HfS2 (Pa-3) by LDA (remark: doubtful: it includes the strain energy of another functional's geometry) → ΔE relative to Fd-3m 231.3 meV atom⁻¹
TeOCl4 (I4/m) by rev-vdW-DF2 → bulk modulus K 23 GPa
Ti2W2CoAl7 (Imm2) by PBEsol → mean atomic volume 15 Å^3/atom
Nb6Cr (C2/m) by GFN1-xTB (tight binding) → mean atomic volume 18 Å^3/atom
ordered Sr0.5Ca0.5F2 (P4/mmm), ε_biax = -2% in the (001) plane by r2SCAN → average electron effective mass 0.60 m_0
MoCuCo (P2_1/m) by HSEsol → average DOS within approximately ±0.2 eV of the Fermi level 0.229 states/eV per atom
CdCu3O4 (R-3m) by r2SCAN → average DOS within approximately ±0.2 eV of the Fermi level 0.689 states/eV per atom
vacancy-ordered double perovskite Rb2SeBr6 (Fm-3m), at 4 GPa by TASK → average electron effective mass 0.34 m_0
ordered Hf0.5Ti0.5SSe (P-3m1) by r2SCAN+rVV10 → average DOS within approximately ±0.2 eV of the Fermi level 0.214 states/eV per atom
Ag2HfSSe2 (C2/m) by r2SCAN → density 6.943 g/cm³, average nearest-neighbour interatomic distance 2.541 Å, length of lattice vector a 19.73 Å, unit-cell edge length b 3.867 Å, unit cell dimension c 7.328 Å, lattice parameter β (conventional cell) 90.57 degrees
gamma-Ge3N4, -2.4% equibiaxial strain in (110), other strain components zero by HSE06+BSE → power reflection coefficient at 589 nm 18.42 %, 589 nm refractive index 2.504; vs lab value: unstrained Ge3N4 (Fd-3m): refractive index 2.4 (Brillouin scattering combined with laser ultrasonics)
RuPt2NiAl4 (Cmmm) by LDA (remark: doubtful: it includes the strain energy of another functional's geometry) → E_f -0.9 eV atom⁻¹
HSbSe2 (C2/m) by LDA → E_f -0.2 eV atom⁻¹
YMnNi4 (F-43m) by r2SCAN+rVV10 → average DOS within approximately ±0.2 eV of the Fermi level 0.706 states/eV per atom, near-EF spin polarization -66.10 %, largest local magnetic moment (spin contribution) 4.081 μ_B
CrWP8 (C2) by r2SCAN → E_f -0.3 eV atom⁻¹
Hg3Cu7 (C2/m), +1.5% uniaxial strain along [001] by PET-OMAD-S (machine-learned potential) → mean atomic volume 14 Å^3/atom
Co2NbGe2 (I4/mmm) by HSE06 → average DOS within approximately ±0.2 eV of the Fermi level 0.405 states/eV per atom
HfS3 (Cmcm), ε_biax = +2% in the (010) plane by N12-SX → computed smallest direct gap 1.968 eV; vs lab value: HfS3 (monoclinic ZrSe3-type, P21/m): smallest direct gap 2.3 eV (nanostructure, UV-vis-NIR absorption)
Mn3Sn (Fm-3m) by PBEsol (remark: not the ground state) → total magnetic moment per atom 1.7 μB/atom
BaLa2O4 (Cmcm), +0.75% [100] uniaxial strain by PBEsol → mean atomic volume 18 Å^3/atom
Ti3TaC3 (Cmcm), ε_biax = -0.8% in the (010) plane by HSE06 → mean atomic volume 11 Å^3/atom
ordered CoPdGe0.5Si0.5 (P4mm) by PBEsol → density 8.890 g/cm³, average nearest-neighbour interatomic distance 2.285 Å, length of lattice vector a 3.652 Å, unit cell dimension c 6.042 Å, average distance from the Pd site to its 12 nearest neighbors 2.631 Å
ordered GaP0.25As0.25Sb0.5 (Amm2), under 1 GPa by PBEsol → Voigt–Reuss–Hill shear modulus 36.13 GPa, Young's modulus (Voigt–Reuss–Hill average) 91.61 GPa, polycrystalline Poisson's ratio ν (Hill average) 0.268, aggregate compressional wave velocity VP 4.621 km s⁻¹, aggregate shear-wave velocity VS 2.602 km s⁻¹, ΘD (elastic) 297.0 K
Os3Al (Fm-3m) by r2SCAN → average DOS within approximately ±0.2 eV of the Fermi level 0.978 states/eV per atom, average Fermi velocity 2.726 10⁵ m/s
Np2Pt2In (P4/mbm) by r2SCAN (remark: not the ground state) → average DOS within approximately ±0.2 eV of the Fermi level 0.899 states/eV per atom, near-EF spin polarization 45.61 %, largest local magnetic moment (spin contribution) 3.652 μ_B
Ba3V2O8 (R-3m), ε_biax = +2% in the (0001) plane by HSE06 → strain perpendicular to the (0001) plane -1.296 %
MnPdPtNi (Pmmm) by AM05 → mean atomic volume 13 Å^3/atom
CoIn2Si2 (C2/m), in the CoAl2Si2 lattice by TM → average DOS within approximately ±0.2 eV of the Fermi level 0.331 states/eV per atom
TiAg6Al (Pmm2) by LDA → total magnetic moment per atom 0.0 μB/atom
Sc3Ti2N4 (R-3m) by r2SCAN → mean atomic volume 12 Å^3/atom
SrWO3 (Pm-3m) by RPA@r2SCAN (remark: doubtful: it includes the strain energy of another functional's geometry) → E_f -2.5 eV atom⁻¹
C8H20AsLiO4 (C2/c), under 12 GPa by r2SCAN+D3(BJ) → total magnetic moment per atom 0.1 μB/atom